First-principles data

GLLB-SC gives KMg4PAs2 (space group P4/mmm) a m$_{h}$* (harmonic average over directions) of 0.716 mₑ. r²SCAN gives Mn$_{3}$Nb$_{2}$Ru$_{3}$ (space group No. 65) (on the lattice of Nb2V3Ru3) a N(E) within ~0.2 eV of E$_{F}$ of 0.708 states/eV per atom, a DOS spin polarization near E$_{F}$ of 0.49 % and a maximum spin magnetic moment on a single atom of 3.721 μB. r2SCAN0 predicts that ZnHg2S3 (space group Cc) has a calculated minimum direct band gap of 1.978 eV and a median optical transition energy of 6.770 eV. SG4 predicts that Zn$_{3}$Hg$_{3}$Se$_{5}$Te (space group No. 156) has a formation energy of -0.3 eV/atom. rVV10 predicts that triclinic C12H12Cl4AgN2 (space group P-1) (remark: doubtful: a missing or small moment may come from starting with too little spin, or none) has a formation energy of -0.2 eV/atom. HSE06 gives tetragonal scheelite BiVO$_{4}$ a calculated band gap of 3.4 eV. vdW-DF-cx predicts that tetragonal Pt6FeCr (space group P4/mmm, tetragonal) has a calculated band gap of 0.0 eV. rMS-RPBEl predicts that NpSi$_{2}$ (space group No. 15) has a N(E) within ~0.4 eV of E$_{F}$ of 1.791 states/eV per atom and a maximum spin magnetic moment on a single atom of 3.588 μB. LDA gives Cd$_{2}$SnO$_{4}$ (space group No. 70) an electron effective mass of 0.13 mₑ. Measurements on Cd2SnO4 (phase not stated) find an electron mass of 0.25 m_e (film, degenerate n-type, highest value among samples, infrared plasma reflectivity). HSE06 predicts that ordered Mg$_{0.5}$Zn$_{0.5}$ZrPt$_{2}$ (space group No. 166) (remark: doubtful: it includes the strain energy of another functional's geometry) has a formation energy of -1.0 eV/atom. SOGGA gives TcPt3O6 (space group Cmmm) a N(E) within ~0.2 eV of E$_{F}$ of 0.466 states/eV per atom. rSCAN predicts that double perovskite Ba2FeMoO6 (space group Fm-3m) (-2.4% biaxial strain in the (110) plane) has a net spin moment of 0.4 μ_B/atom. As measured, unstrained Ba2FeMoO6 (Fm-3m) has a saturation moment per atom of 0.36 μB (powder, SQUID magnetometry). TM gives MgHgPb2As4 (space group I-4) (-0.5% biaxial strain in the (001) plane) a V/N of 29 Å3/atom. SevenNet-0 (machine-learned potential) predicts that Pd$_{7}$Cu (space group No. 225) has a VRH shear modulus G of 39.71 GPa, a Hill-averaged Young's modulus of 110.3 GPa, an elastic modulus C$_{11}$ of 188.9 GPa, an elastic modulus C$_{12}$ of 152.8 GPa, an elastic modulus C$_{44}$ of 66.76 GPa and a Poisson's ratio (Hill) of 0.389. LDA predicts that CuTiNS (space group No. 166) (at 16 GPa) has a calculated band gap of 0.0 eV. HSE06 predicts that PbSiO$_{3}$ (space group No. 38) has a calculated minimum direct band gap of 2.286 eV. PBEsol gives Ag$_{3}$AsO$_{3}$ (space group No. 161) (-0.75% biaxial strain in the (0001) plane) a calculated minimum direct band gap of 2.132 eV. r²SCAN predicts that MgNbO$_{3}$ (space group No. 63) has a calculated density of 3.595 g/cm³, an average nearest-neighbor distance ⟨d$_{NN}$⟩ of 1.912 angstrom, an a of 5.752 angstrom, a lattice parameter b of 9.984 angstrom, a length of lattice vector c of 5.316 angstrom and an average distance from the Nb site to its first coordination shell of 1.774 angstrom. PBEsol gives GeSiCSn (space group No. 24) (+2% uniaxial strain along [010], other dimensions held) a strain energy of 3.818 meV/atom and an axial stress under uniaxial loading (tensile positive) of 3.504 GPa. HSE06@PBE predicts that SnSi$_{2}$O$_{6}$ (space group No. 21) (+2.4% biaxial strain in the (001) plane, other dimensions held) has a calculated minimum direct band gap of 5.036 eV. PBEsol+DMFT predicts that CaTi2O4 (space group Cmcm) (+0.5% biaxial strain in the (001) plane) has a calculated band gap of 0.0 eV. PET-OMAD-S (machine-learned potential) gives B19 WIr (+2.4% uniaxial strain along [001], other dimensions held) a strain energy of 14.08 meV/atom and an axial stress under uniaxial loading (tensile positive) of 12.46 GPa. PBEsol gives WTi$_{2}$Ge$_{2}$Si$_{4}$ (space group No. 12) a N(E) within ~0.2 eV of E$_{F}$ of 0.433 states/eV per atom. PBEsol predicts that InAlSb2 (space group R3m) has an electron effective mass of 0.03 mₑ.